DFT results

ScIn3AlGaN6 (space group Cm) | PET-OMAD-S (machine-learned potential) | enthalpy of formation -0.59 eV per atom
ordered CdS0.5Se0.5 (space group R3m), As on the S site (AsS), under +0.5% of biaxial strain in the (0001) plane ({111} on the underlying cubic axes), 1 in 7 | DFT-PBEsol | unit-cell edge length a 4.233 Å | c 20.60 Å | mean distance between the dopant and its 4 nearest neighbours 2.583 Å | lattice volume change on a per-atom basis 0.101 %
ScPdSb (space group Imm2), neutral antisite Sb on the Sc sublattice (SbSc), under +0.75% of biaxial strain in the (110) plane (on the ordered crystal's own axes), 24-atom cell, from the pure elements | DFT-PBEsol | E_f 2.94 eV
ordered InSe0.75S0.25 (space group Cm), isolated sheet, 2 layers | DFT (LDA) | electron band mass 0.16 m_e
A15 V3Si | DFT-PBEsol | N(E) within ~0.4 eV of E_F 1.249 states/eV per atom
Cs2AgInBr5Cl (space group I4mm) | DFT-PBEsol | enthalpy of formation -1.32 eV per atom
ordered CdS0.75Se0.25 (space group Cm) | DFT-PBEsol | Cd–neighbour distance averaged over the 4 closest atoms 2.555 Å
PtTe (space group R-3m), Bi on the Te site (BiTe), 1 in 14 | DFT-r2SCAN | N(E) within ~0.4 eV of E_F 0.429 states/eV per atom
Sb, film, in (0001) orientation,, about 7 Å thick, with As for the outermost Sb | DFT (LDA) (remark: doubtful) | N(E) within ~0.2 eV of E_F 0.195 states/eV per atom
Ga2PAs (space group C2), neutral Ga vacancy (next to 2 As and 2 P), 36-atom cell, from the pure elements | DFT (LDA) (remark: doubtful: it includes the strain energy of another functional's geometry) | E_f 3.92 eV
Hf2TiC3 (space group P-3m1) | DFT-PBEsol | N(E) within ~0.4 eV of E_F 0.152 states/eV per atom
theta-Al2O3(110) (space group C2/m), 11.4 Å film | SevenNet-0+D3(BJ) (machine-learned potential) | E_surf 2.27 J/m^2 [measured: Al2O3 (phase not stated): mean surface energy = 0.905 J/m² (polycrystal)]
AgBiI4 (space group Imma) | MS2 (remark: doubtful: it includes the strain energy of another functional's geometry) | enthalpy of formation -0.44 eV per atom
Ga5AsSb4 (space group Cm), (010) surface, 4.3 Å film | DFT-PBEsol | CBM depth below vacuum 3.90 eV
YGa3N4 (space group P3m1), Ge on the N site (GeN) (site 1 of 4), 6.25% Ge | DFT (LDA) | M_tot per cell 1.001 μB | maximum site-projected spin moment 0.462 μB
WTiO4(100) (space group I-4m2), 5.9 Å film | DFT-PBE | mean nearest-neighbor separation 1.867 Å | slab thickness d between the centres of the outermost atoms 5.963 Å | min. internuclear distance 1.715 Å
t-Te(0001), 10.0 Å film | DFT-r2SCAN (remark: doubtful: it includes the strain energy of another functional's geometry) | E_surf 0.38 J/m^2
GeAsSe (space group Pnna), isolated sheet, 2 layers | PBE+D3(BJ) | VBM depth below vacuum 5.57 eV
SnGe2O6 (space group C2) | SevenNet-l3i5+D3(BJ) (machine-learned potential) | volume 14.7 Å³/atom
AuGa (space group Pnma) | MACE-MPA-0 (machine-learned potential) | enthalpy of formation -0.24 eV per atom
ordered AlP0.5As0.5(11-20) (space group R3m), 5.9 Å film | HSE06@PBE | CBM depth below vacuum 4.91 eV
Cd3Mg2ZnTe6 (space group P31m) | DFT (LDA) (remark: doubtful: it includes the strain energy of another functional's geometry) | E_mix (ref. CdZnTe2 and CdMgTe2, both P3m1) -0.974 meV/atom
TaSSe (space group P3m1), As on the Se site (AsSe) (site 4 of 4), 6.25% As | PBE+D3(BJ) | unit-cell edge length a 3.361 Å | c 24.61 Å | mean distance between the dopant and its 3 nearest neighbours 2.625 Å | lattice volume change on a per-atom basis -0.285 %
Pb6S5Se(100) (space group C2/m), 12.8 Å film | DFT-PBE | CBM depth below vacuum 3.43 eV
Ga2AlP2As(100) (space group I-4m2), 3.9 Å film | DFT-PBEsol | E_surf 0.69 J/m^2
ordered Cd0.75Zn0.25Te (space group P-43m) | SevenNet-0 (machine-learned potential) | enthalpy of formation -0.48 eV per atom
GeSiO4 (space group P21/c), (001) surface, 9.4 Å film | DFT-PBE | mean nearest-neighbor separation 1.735 Å | slab thickness d between the centres of the outermost atoms 8.870 Å | min. internuclear distance 1.638 Å
orthorhombic NiGe (space group Pnma) | DFT (LDA) | volume 12.7 Å³/atom [measured: volume = 13.40 Å³/atom (diffraction)]
GaN, film, in (10-10) orientation,, about 14 Å thick, with B for the outermost Ga | HSE06@PBE | theoretical band gap E_g 3.19 eV
WC-type NbN(11-20), 4.4 Å film | DFT-r2SCAN (remark: doubtful: it includes the strain energy of another functional's geometry) | E_surf 3.22 J/m^2
SrBiO2Cl (space group Cmcm), Se substituting for Cl, 25% Se | DFT-HSE06 | theoretical widest DOS gap near the Fermi level E_F 2.892 eV | theoretical HOMO-LUMO energy gap ΔE_HL 1.246 eV | M_tot per cell 1 μB | maximum site-projected spin moment 0.469 μB [measured: undoped SrBiO2Cl (Cmcm): band gap = 3.5 eV (powder)]
ordered GeS0.5Se0.5 (space group P21/m), isolated sheet, 2 layers | HSE06@PBE | theoretical direct gap E_g,dir 1.986 eV [measured: bulk GeS0.5Se0.5 (alloy, Pnma): smallest direct gap = 1.38 eV (polarised absorption and photoreflectance)]